First-principles data

compound, space group, system, measured, theory, remark, result
VZrHf2N4, Pmmm, -, -, SevenNet-l3i5 (machine-learned potential), -, bulk modulus K 250 GPa
1T-HfS2, P-3m1, under uniaxial strain of -1.5% in the [11-20] direction, "unstrained HfS2 (1T, P-3m1): highest zone-centre phonon = 340.2 cm⁻¹ (300 K, Raman scattering)", r2SCAN+D3(BJ), without LO-TO splitting, top zone-centre optical mode 342 cm-1
SnPb3Se4, R-3m, under biaxial strain of -1% in the (0001) plane, -, GW (G0W0@r2SCAN), -, calculated lowest direct band-gap energy E_dir 0.381 eV
FrAuSe, Cmcm, -, -, HSE06 hybrid DFT, -, calculated lowest direct band-gap energy E_dir 2.205 eV
HfCs2Br5I, I4mm, under uniaxial strain of +2% in the [110] direction, -, r2SCANh, -, calculated energy band gap 3.73 eV
Al2Ga5P3Sb4, R3m, under biaxial strain of +3% in the (0001) plane, -, HSE12s+SOC, -, volume 26.3 Å³ per atom
CaAlSiO4F, C2/c, -, -, HSE06+BSE, -, n at 589 nm including e–h interaction 1.748
In3ScAl2Sb6, Pmm2, -, -, DFT (PBEsol), -, hole conductivity effective mass (directional harmonic mean) 0.133 mₑ
IrLaScSr2, P4/mmm, -, -, revTPSS, -, volume 37.4 Å³ per atom
ordered ZrS0.75Se0.25Te, P3m1, -, -, r2SCAN+rVV10, -, bulk modulus K 30 GPa
ScFe2VN, P4/mmm, -, -, DFT (PBEsol), -, bulk modulus K 185 GPa
ordered In0.25Ga0.5Al0.25Sb, I-4, -, -, SOGGA, without LO-TO splitting, top zone-centre optical mode 302 cm-1
AuLu3O6, P-1, -, -, r2SCAN+rVV10, doubtful, hole conductivity effective mass (directional harmonic mean) 1.608 mₑ
VNb2HfN4, P3m1, -, -, WC, -, electronic density of states near the Fermi level (within about 0.2 eV) 0.247 states/eV per atom
GaInNAs, Pmc2_1, -, -, PET-OMat-S (machine-learned potential), without LO-TO splitting, top zone-centre optical mode 532 cm-1
AuCaSrSb, F-43m, under uniaxial strain of +0.75% in the [100] direction, -, r2SCAN+rVV10, -, volume 28.2 Å³ per atom
AlAg4, Cmmm, -, -, DFT (PBEsol), -, lowest ω_opt(Γ) (< 0 if imaginary) 57.10 cm-1
SnAg3, I4/mmm, -, SnAg3 (Pmmn): volume = 18.49 Å³/atom (diffraction), r2SCAN+rVV10, -, volume 18.5 Å³ per atom
delafossite CuLaO2, R-3m, under uniaxial strain of +2% in the [11-20] direction, -, WC, -, lowest ω_opt(Γ) (< 0 if imaginary) 117.7 cm-1
Heusler AlCo2Nb, -, "+3% shear, axes [001] and [110]", unstrained AlCo2Nb (Fm-3m): ordered moment = 0.67 μB (for Co), r2SCAN meta-GGA, -, electronic density of states near the Fermi level (within about 0.2 eV) 0.212 states/eV per atom; average band velocity magnitude at EF 4.509 10⁵ m/s; spin polarisation near the Fermi level 99.96 %; maximum spin magnetic moment on a single atom 1.190 Bohr magnetons; strain energy 4.946 meV/atom; tangential stress 4.043 GPa
Pb3La6O2, I4/mmm, -, -, r2SCAN meta-GGA, -, formation energy -1.65 eV per atom
InGaAl2N4, I-42m, -, -, HSE06 hybrid DFT, -, calculated energy band gap 3.14 eV
NaAsSe3, C2/m, -, -, r2SCAN meta-GGA, -, volume 27.5 Å³ per atom
hexagonal LiO, P6_3/mmc, "+1.5% shear, axes [0001] and [11-20]", -, r2SCAN meta-GGA, -, strain energy 0.231 meV/atom; tangential stress 0.621 GPa